| formula | symmetry | system | expt. | method | V/N [Å³/atom] |
|---|---|---|---|---|---|
| In3PAsSb | P3m1 | - | - | GGA-PBE | 31.2 |
| TbAs (terbium arsenide) | Fm-3m, cubic | ε_biax = -1.5% in the (001) plane | unstrained TbAs (Fm-3m): volume 24.73 Å³/atom (diffraction) | GGA-PBEsol | 23.2 |
| Ti2HfMoC4 | P2/m | - | - | optB86b-vdW | 10.7 |
| TaVO5 (tantalum vanadium oxide) | Pm, monoclinic | - | TaVO5 (Pnma): volume 16.19 Å³/atom (diffraction) | GGA-PBE | 12.9 |